Calculated properties

| Formula | Space group | System | Theory | Remark | Calculated band gap [eV] | experiment |
|---|---|---|---|---|---|---|
| MnBe2P2 | P-3m1, No. 164 | - | HSE06 | - | 0.61 | - |
| NaSrGeSe | P-42m, No. 111 | - | HSE06 | - | 0.19 | - |
| Ru2ZrAl | Fm-3m, No. 225 | - | HSE06 | - | 0.00 | - |
| MgTe | R-3, No. 148 | - | r2SCAN+rVV10 | - | 3.09 | MgTe (F-43m): band gap 3.67 eV (2 K) |
| Ba7Bi8GeCl40 | P2 | - | HSEsol | - | 3.10 | - |
| K2AgP | Cmcm | - | HSE06 | - | 1.83 | - |
| Na23Nb8O32 | Cm, No. 8 | - | HSE06 | - | 1.93 | - |
| AgAl2F7 | P-1, No. 2 | - | HSE06 | - | 4.78 | - |
| BaCa6Bi2SiO6 | Cmcm, No. 63 | - | r2SCAN | - | 1.48 | - |
| Hf2Os4AlSb | P4/mmm | - | HSE06 | - | 0.96 | - |
| LiNiAlI6 | R3, No. 146 | - | r2SCAN | - | 1.64 | - |
| NiAs-type AlAs | P63/mmc, No. 194 | - | HSE06 | - | 0.00 | AlAs (F-43m): band gap 2.17 eV (298 K) |
| RaWS4 | I41/acd, No. 142 | - | HSE06 | - | 2.85 | - |
| Ta2Te2O9 | Pbcn, No. 60 | - | HSE06 | - | 4.39 | - |
| Zr16ZnAl3C13S7 | P3m1 | no spin | r2SCAN | - | 0.00 | - |
| Cd19Te15Se4 | P3, No. 143 | - | HSE06 | - | 1.33 | - |
| BaLa2Al2TiO9 | P3c1, No. 158 | - | r2SCAN | - | 3.51 | - |
| La17GdCu6O36 | C2/m, No. 12 | - | HSE06 | - | 2.35 | - |
| Al4Sb2Te2Se | Cc | - | HSE06 | - | 2.00 | - |
| Zn3BeTe4 | Pmn21, No. 31 | - | HSE06 with spin-orbit coupling | - | 2.30 | - |
| RbLiBa2Hg2Se2S2F2 | C2/m, No. 12 | - | HSE06 | - | 1.96 | - |
| Rb3AuSe2 | R-3c, No. 167 | - | HSE06 | - | 2.98 | - |
| Ti2W3N5 | Amm2, No. 38 | - | HSE06 | - | 0.00 | - |
| Sr2YBiO6 | P21/c | - | an optimally tuned hybrid with spin-orbit coupling | - | 4.54 | - |
| MgHfO3 | R-3 | - | HSE06 | - | 6.75 | - |
| LuTi2N2 | Immm, No. 71 | - | r2SCAN | - | 0.00 | - |
| cubic perovskite CsCdF3 | Pm-3m | - | DD-RSH-CAM with spin-orbit coupling | - | 8.87 | - |
| Er3ZnN | Pnma, No. 62 | - | r2SCAN | 4f levels left out | 0.00 | - |
| Sc2IrO6 | P42/mnm, No. 136 | - | r2SCAN | - | 0.34 | - |
| Ca2Ag3AuZr2O8 | P2 | - | HSE06 | - | 3.52 | - |
| Sr7Cu16ZnO24 | Pm, No. 6 | - | r2SCAN+U | - | 1.60 | - |
| CeTe2O6 | Pbcn, No. 60 | - | HSE06 | - | 2.47 | - |